First-principles data

At the PBEsol+D3(BJ) level, Na2 P1 Rb1 (Pmmn) (in the unit cell of CsNa2P) shows a frequency of the lowest Γ-point optical mode (negative values denote imaginary frequencies) of 58.95 1/cm. According to HSE06 hybrid DFT, InCu3S2 (C2/m) has a calculated minimum direct energy gap of 1.356 eV. At the r2SCAN meta-GGA level, Mo1 Ni1 Ti2 (Cmmm) shows a mean atomic volume of 14.6 A^3/atom. According to GAM, Hf4 Rh1 Zn1 (P4/mmm) has a DOS within ~0.4 eV of EF of 0.691 states/eV per atom. At the MACE-MPA-0 (machine-learned potential) level, Mn2HgSeTe2 (Cm) (remark: not the ground state) shows a shear modulus (VRH average) of 12.86 GPa, a modulus of elasticity (Hill average) of 34.83 GPa, a Poisson's ratio (Voigt–Reuss–Hill average) of 0.354, a polycrystalline longitudinal sound velocity of 3.187 km/s, a transverse sound velocity vt of the polycrystalline aggregate of 1.516 km/s and a Debye temperature from elastic wave velocities of 160.1 K. At the DFT (PBEsol) level, ZrTiIr (Imma) shows a compression modulus of 190 GPa. At the DFT-LDA level, I2 Li6 O1 S1 (Fm-3m) shows a calculated minimum direct energy gap of 3.376 eV. At the MS-B86bl level, Al2 Ga2 In1 N5 (I-4m2) shows a mean atomic volume of 11.9 A^3/atom. According to TASK, Br1 Cl3 K1 Na2 Tl1 (Pm) (under biaxial strain of +3% in the (001) plane) has a calculated E_gap of 5.58 eV. According to HSE06 hybrid DFT, Si1 Sr1 Zn1 (I4_1md) has a DOS within ~0.2 eV of EF of 0.323 states/eV per atom. According to CHGNet 0.3.0 (machine-learned potential), Ge2 Mo1 Si2 Ti1 (Amm2) (uniaxial strain ∥ [001]: +1%) has a frequency of the lowest Γ-point optical mode (negative values denote imaginary frequencies) of -42.68 1/cm. At the TASK level, LiZrNO (Pmmn) (remark: doubtful) shows an average electron effective mass of 0.77 m₀. At the DFT (PBEsol) level, Fe1 In1 Rh2 (P4/mmm) (at p = 12 GPa) shows a frequency of the lowest Γ-point optical mode (negative values denote imaginary frequencies) of 150.9 1/cm. According to vdW-DF-cx, LaScSb (I4/mmm) has a calculated E_gap of 0.00 eV. At the r2SCAN meta-GGA level, As1 Be1 Cs2 P1 Rb2 (R3m) (under biaxial strain of +1.5% in the (0001) plane) shows a relative change in the (0001) interplanar spacing of -0.630 %. At the HSE06 hybrid DFT level, Cu1 Ni1 Te1 (F-43m) shows a DOS within ~0.2 eV of EF of 0.391 states/eV per atom and an average Fermi velocity of 7.984 10⁵ m/s. According to GFN1-xTB (tight binding), Si3 Sn1 (Cmcm) (under biaxial strain of -1.5% in the (100) plane) has a strain energy of 3.705 meV atom⁻¹ and a mean in-plane stress (negative in compression) of -1.504 GPa. According to MACE-MPA-0 (machine-learned potential), Li2SrOsO6 (Fm-3m) has a mean atomic volume of 15.5 A^3/atom. According to PBEsol+SOC, Al2 Bi1 Se1 (R-3m) (remark: doubtful: it includes the strain energy of another functional's geometry) has a formation energy per atom of -0.09 eV atom⁻¹. At the r2SCAN meta-GGA level, Ba1 Ca4 Te5 (C2/m) (under biaxial strain of -3% in the (001) plane) (remark: without LO-TO splitting) shows a highest optical phonon frequency at Γ of 209 1/cm. At the PET-OMat-S (machine-learned potential) level, Hf1 V4 W1 (F-43m) shows a shear modulus (VRH average) of 32.22 GPa, a modulus of elasticity (Hill average) of 91.00 GPa, a C11 of 222.7 GPa, a C12 of 148.2 GPa, a C44 of 29.22 GPa and a Poisson's ratio (Voigt–Reuss–Hill average) of 0.412. At the PBE0 level, Al1 Cl4 Cu1 (I-4) shows a calculated E_gap of 5.37 eV. In experiments on Al1 Cl4 Cu1 (P-42c), the optical gap is 4.39 eV (powder, diffuse reflectance). According to MS1, Ga2 Ir1 Ru1 (P4/mmm) has a DOS within ~0.2 eV of EF of 0.333 states/eV per atom. At the DFT (PBEsol) level, Al1 Ta2 Ti3 W6 (Imm2) shows a DOS within ~0.4 eV of EF of 0.928 states/eV per atom, a shear modulus (VRH average) of 78.09 GPa, a modulus of elasticity (Hill average) of 208.2 GPa, an ω_max(Γ) of the simulation cell of 308.7 1/cm, an alloy formation enthalpy from the Imm2 parent compounds TaW2Ti and AlW2Ti of 27.50 meV atom⁻¹ and a Poisson's ratio (Voigt–Reuss–Hill average) of 0.333.